{"formula": "BiTeCl", "sg": "P63mc", "case": "+1.5% axial strain in the [0001] direction", "xc": "HSEsol", "calculated band gap [eV]": 1.78, "experimental value": "unstrained BiTeCl (polar hexagonal layered, P63mc): band gap = 0.7 eV (optical spectroscopy)"}
{"formula": "MoS3", "sg": "P21/m", "xc": "mBJ", "calculated band gap [eV]": 0.65}
{"formula": "BaSrTiPbO6", "sg": "Pmm2", "case": "+2.4% biaxial strain in the (001) plane, other dimensions held", "xc": "r2SCAN", "calculated band gap [eV]": 1.35}
{"formula": "Pb4SnS5", "sg": "I4/mmm", "case": "at p = 2 GPa", "xc": "HSE06", "calculated band gap [eV]": 0.33, "experimental value": "Pb0.8Sn0.2S (alloy, Pnma) at ambient pressure: band gap = 1.22 eV (295 K, diffuse reflectance)"}